Computed values

TeSe<sub>2</sub> (No. 5), (010)-plane biaxial strain: -0.75% by r2SCAN+rVV10 -> energy relative to the unstrained cell 0.638 meV/atom, mean in-plane stress, positive in tension -0.442 GPa
WV<sub>2</sub>S<sub>2</sub>Se<sub>4</sub> (No. 8), in the WMo<sub>2</sub>S<sub>2</sub>Se<sub>4</sub> lattice by rVV10 -> net magnetic moment 0.15 μB/atom
BaZnCd3 (I4mm), on the lattice of BaZnIn3 by DFT-r2SCAN -> mean distance to the nearest neighbour 2.968 Å, mean distance from the Cd site to its first shell of neighbours 2.899 Å
indium niobate (No. 13) by DFT-r2SCAN -> bulk modulus 182 GPa; vs experiment: bulk modulus 179 GPa (powder, synchrotron X-ray diffraction under pressure)
Cu<sub>2</sub>CdSnS<sub>2</sub>Se<sub>2</sub> (No. 42) by DFT-r2SCAN -> lowest optical phonon at the zone centre (negative if imaginary) 52.35 cm⁻¹
Sc4InB2S (P-6m2) by PET-MAD-S 1.6 (machine-learned potential) -> lowest optical phonon at the zone centre (negative if imaginary) 45.65 cm⁻¹
Cd<sub>2</sub>Zn<sub>2</sub>SeS<sub>3</sub> (No. 5) by BEEF-vdW -> mean electron effective mass 0.13 m_e
W<sub>5</sub>Mo<sub>4</sub> (No. 139), ε<sub>biax</sub> = -3% in the (100) plane, all other strains zero by DFT-PBEsol -> density of states within about 0.2 eV of the Fermi level 0.520 states/eV per atom, energy relative to the unstrained cell 68.31 meV/atom, mean in-plane stress, positive in tension -25.05 GPa
BiTeF (No. 186) by PET-MAD-S 1.6 (machine-learned potential) -> elastic constant C44 2.90 GPa, Poisson's ratio (Hill average) 0.331
BaSbO<sub>3</sub> (No. 146) by MACE-MPA-0 (machine-learned potential) -> lowest optical phonon at the zone centre (negative if imaginary) -87.63 cm⁻¹
δ-hafnium mononitride by r2SCAN+D3(BJ)-ATM+SOC -> density of states within about 0.2 eV of the Fermi level 0.288 states/eV per atom, mean Fermi velocity 11.14 10⁵ m/s, Drude plasma energy (mean over directions) 9.248 eV, resistivity times mean free path, ρλ (mean over directions) 6.726 10⁻¹⁶ Ω m²; vs experiment: HfN (Fm-3m): plasma energy 8.09 eV (film, 295 K, Drude-Lorentz fit to published optical spectra)
LaZrGe (No. 69) by MACE-MPA-0 (machine-learned potential) -> volume 25.8 Å³/atom